Simulation summary

* Co4 Si16 Sm3 (I4/mmm): DFT (PBE) formation energy -0.35 eV atom⁻¹
* Ba2 O6 Sn1 Zr1 (P4/mmm): DFT (PBE) calculated band gap Eg 2.36 eV; vs measured: BaZr0.5Sn0.5O3 (alloy, Pm-3m): band gap 4.2 eV (UV-vis diffuse reflectance at room temperature)
* Al3 O6 Sc1 (Cm), +3.6% biaxial strain in the (100) plane: r2SCAN meta-GGA calculated band gap Eg 4.61 eV
* Ge3Si3C (Cm): DFT-LDA (remark: doubtful: it includes the strain energy of another functional's geometry) formation energy 0.24 eV atom⁻¹
* BaB2S4 (Cc), +2.4% biaxial strain in the (100) plane: PBEsol+D3 (remark: doubtful) harmonic mean of the directional hole effective masses 1.359 m0
* Al2 Co1 Ir1 (P4/mmm): DFT (PBE) total magnetic moment per atom 0.07 μB/atom
* Pb2SeTe (P4/mmm), at 1.5 GPa: DFT (PBEsol) volume 30.1 Å^3/atom
* InAlN2 (R-3m): r2SCAN meta-GGA volume 10.4 Å^3/atom
* In2GaAlAs4 (Cm): DFT (PBE) mean As-site bond distance (CN = 4) 2.584 angstrom
* ilmenite ZnSnO3: HSE06@PBE calculated min. direct gap 3.381 eV; vs measured: band gap 3.7 eV (powder, optical absorption)
* galena (PbS) (Fm-3m): PET-OMAD-S (machine-learned potential) volume 25.7 Å^3/atom; vs measured: volume 26.15 Å³/atom (diffraction)
* WC-type TaN: DFT (PBE) (remark: without LO-TO splitting) highest Γ-point phonon frequency 528 cm^-1
* Sc2VN3 (P-3m1): DFT (PBE) density of states within about 0.2 eV of the Fermi energy 0.271 states/eV per atom
* SiGe3 (P3m1): DFT-LDA formation energy 0.01 eV atom⁻¹
* A15 Nb3Si (Pm-3n), at 2 GPa: r2SCAN meta-GGA a-axis length 5.077 angstrom, crystal density 7.785 g cm⁻³, mean NN distance 2.614 angstrom, shortest Nb–neighbor distance in the first coordination shell 2.539 angstrom, maximum first-shell Nb–neighbour separation r_max 3.109 angstrom, ΔV/V -1.043 %; vs measured: Nb3Si (A15, Pm-3n) at ambient pressure: a = 5.091 Å; Nb3Si (Ni3P type) at ambient pressure: density 7.3 g/cm³
* Sr3HfTi2O9 (P4/mmm), -1.2% uniaxial strain along [001]: DFT (PBEsol) strain energy Es 2.008 meV per atom, uniaxial stress (tension positive) -4.139 GPa
* Nb1 O4 Ru1 (Cmmm): HSE06 hybrid DFT total magnetic moment per atom 0.00 μB/atom
* LiZnN (P4/nmm): HSE06 hybrid DFT calculated band gap Eg 1.95 eV; vs measured: LiZnN (F-43m): band gap 1.98 eV (photoacoustic spectroscopy)
* Hf1 Pd1 Si1 W1 (Pmmm): DFT (PBE) lowest optical phonon frequency at Γ (imaginary shown as negative) 88.55 cm^-1
* ReSnTe4 (P3m1): rev-vdW-DF2 crystal density 7.960 g cm⁻³, mean NN distance 2.840 angstrom, a-axis length 3.972 angstrom, lattice parameter c 12.45 angstrom, mean Re-site bond distance (CN = 6) 2.730 angstrom
* As2 In3 P1 (Imm2): r2SCAN meta-GGA (remark: doubtful: it includes the strain energy of another functional's geometry) formation energy -0.39 eV atom⁻¹
* As1 Mo1 Si1 (P4/nmm), on the lattice of NbSiAs: DFT (PBE) (remark: without LO-TO splitting) highest Γ-point phonon frequency 414 cm^-1
* Al2 Ga2 P1 Sb3 (Amm2): HSE06@PBE calculated min. direct gap 0.791 eV
* Ga5 N6 Y1 (P-3m1): PET-OMAD-S (machine-learned potential) lowest optical phonon frequency at Γ (imaginary shown as negative) 67.29 cm^-1
* B2 CoAl (Pm-3m): DFT (PBE) density of states within about 0.2 eV of the Fermi energy 0.429 states/eV per atom
* Ba1 Ca1 O6 Ti2 (P4/mmm), +3.6% shear strain between [110] and [001]: rigid-ion Morse (force field) strain energy Es 5.848 meV per atom, shearing stress (τ) 4.288 GPa
* Al1 Ga2 In3 P6 (P3m1), +2.4% biaxial strain in the (0001) plane: DFT (PBEsol) ε⊥ (normal to the (0001) plane) -1.245 %
* CsRbSn2Cl6 (P4/mmm), on the lattice of CsRbSn2Br6: DFT (PBE) mean NN distance 3.179 angstrom, mean Cl-site bond distance (CN = 2) 2.948 angstrom
* Ni3Au3Sn2 (Pm): DFT (PBEsol) density of states within about 0.2 eV of the Fermi energy 0.556 states/eV per atom
* B2 N3 Sc1 (C2/m): rVV10 mean Sc-site bond distance (CN = 3) 2.199 angstrom
* Mg1 O2 Zn1 (R-3m), -1.5% biaxial strain in the (0001) plane: rigid-ion Morse (force field) (remark: without LO-TO splitting) highest Γ-point phonon frequency 722 cm^-1
* Ga1 In3 S2 Se2 (P3m1), +3% biaxial strain in the (0001) plane: MACE-MPA-0+D3(BJ) (machine-learned potential) strain energy Es 14.46 meV per atom, mean biaxial stress (tension positive) 2.683 GPa